DFT results

* Ni3Cu3Sn2 (Pmm2), +2% biaxial strain parallel to (100): PET-OMat-S (machine-learned potential) E_strain 6.717 meV per atom, average in-plane normal stress (+ tensile, − compressive) 3.749 GPa
* PdCo (R-3m): PET-OMat-S (machine-learned potential) V/N 13.4 Å³ per atom
* delta-MoN (P6_3mc), +2.4% [0001] uniaxial strain: PET-OMAD-S (machine-learned potential) V/N 9.9 Å³ per atom [lab value: unstrained MoN (P63mc): volume = 10.01 Å³/atom (diffraction)]
* NiPSe3 (R3), -0.75% biaxial strain in the (0001) plane: r²SCAN+rVV10 effective mass of electrons 1.25 m_0